Calculated properties

Te (#154), under 4 GPa
functional: AM05
calculated Eg: 0.00 eV
experimental value: Te (trigonal, P3121) at ambient pressure: band gap = 0.32 eV (quoted from earlier literature)

Hg2Cd5S7 (#160)
functional: Stillinger-Weber (force field)
remark: without LO-TO splitting
highest optical phonon frequency at Γ: 380 1/cm

MoW2O9 (#65), +1% [100] uniaxial strain
functional: DFT-PBE
volume per atom: 15.5 Å^3/atom

HfSiC2 (#160)
functional: PET-MAD-S 1.6 (machine-learned potential)
remark: doubtful: the cell is unstable against strain in DFT
Hill shear modulus: 61.85 GPa
Young's modulus (Voigt–Reuss–Hill average): 164.2 GPa
elastic tensor component C11: 280.3 GPa
elastic tensor component C12: 85.52 GPa
elastic tensor component C13: 91.11 GPa
elastic tensor component C33: 340.9 GPa

CoSbS (#198), -1% [001] uniaxial strain
functional: DFT-PBE
ρ_calc: 7.130 g cm⁻³
mean distance to the closest neighbouring atom: 2.379 Å
shortest center-to-vertex distance in the Sb coordination polyhedron: 2.513 Å
maximum first-shell bond length around antimony: 2.538 Å
strain averaged over the two transverse directions: 0.161 %
experimental value: CoSbS (ullmannite type, high-pressure modification, P213): density = 7.08 g/cm³ (298 K, X-ray density)

Ni2GeSi (#11), +2% equibiaxial strain in (001), other strain components zero
functional: DFT-PBE
D(E) averaged from about 0.4 eV below to about 0.4 eV above EF: 0.293 states/eV per atom

AlCuAg2 (#187), under 4 GPa
functional: DFT-PBEsol
volume per atom: 14.6 Å^3/atom

NiPtCoFe (#47)
functional: DFT-PBE
a-axis length: 3.644 Å
b lattice parameter: 3.662 Å
unit-cell parameter c: 3.735 Å
ρ_calc: 12.28 g cm⁻³
mean distance to the closest neighbouring atom: 2.583 Å
shortest center-to-vertex distance in the Ni coordination polyhedron: 2.583 Å

Al2Se3 (#146)
functional: DFT-PBEsol
volume per atom: 24.3 Å^3/atom
experimental value: Al2Se3 (Cc): volume = 24.63 Å³/atom (diffraction)

PbZnSSe (R3m)
functional: PET-OMAD-S (machine-learned potential)
lowest optical-branch frequency at the BZ center (negative for an imaginary mode): 28.96 1/cm

KNaSbNbO6 (#47)
functional: DFT-PBE
calculated lowest direct bandgap: 2.037 eV

W3MoC4 (Amm2), +0.75% uniaxial strain along [100]
functional: DFT-PBE
calculated Eg: 0.00 eV

MoW (#40), -0.8% equibiaxial strain in (010)
functional: MACE-MPA-0 (machine-learned potential)
volume per atom: 15.9 Å^3/atom

Bi4Mg4CaSr (#10)
functional: SevenNet-l3i5 (machine-learned potential)
volume per atom: 31.9 Å^3/atom

InScAl2N4 (P3m1), +2% biaxial strain in the (10-10) plane, other dimensions held
functional: rVV10
electron effective mass m*: 0.25 m₀

wurtzite SiGe (#186)
functional: SevenNet-0 (machine-learned potential)
Hill shear modulus: 32.42 GPa
Young's modulus (Voigt–Reuss–Hill average): 85.29 GPa
elastic tensor component C11: 117.0 GPa
elastic tensor component C12: 55.49 GPa
elastic tensor component C13: 52.13 GPa
elastic tensor component C33: 142.4 GPa

RhPtCo2 (#65)
functional: DFT-PBEsol
remark: doubtful: it includes the strain energy of another functional's geometry
heat of formation: 0.02 eV atom⁻¹

zinc-blende BP (F-43m), +2.4% biaxial strain in the (110) plane
functional: MACE-MPA-0 (machine-learned potential)
elastic strain energy: 14.07 meV/atom
mean in-plane stress σ∥ (positive = tensile): 7.822 GPa

Ge3Si5 (#156), -1.5% equibiaxial strain in (0001)
functional: DFT-PBEsol
elastic strain energy: 6.471 meV/atom
mean in-plane stress σ∥ (positive = tensile): -3.328 GPa

NiPd2IrGe2 (#115), +1.2% [100] uniaxial strain
functional: DFT-PBE
D(E) averaged from about 0.2 eV below to about 0.2 eV above EF: 0.419 states/eV per atom
elastic strain energy: 0.792 meV/atom
longitudinal stress in uniaxial tension (+) or compression (−): 1.234 GPa

Ti2ZrHfO8 (#25), under 2.5 GPa
functional: DFT-PBEsol
maximum first-shell bond length around hafnium: 2.011 Å
volume change: -1.346 %

ZrTaBa2O6 (#123)
functional: PBE+rVV10L
volume per atom: 14.4 Å^3/atom

CaF2 (#225), +0.5% equibiaxial strain in (111)
functional: DFT-r2SCAN
εs: 7.4
experimental value: unstrained CaF2 (Fm-3m): static permittivity = 6.85 (at audio frequency)

Sn4AsF4Cl (#8), under 1.5 GPa
functional: rev-vdW-DF2
volume per atom: 19.9 Å^3/atom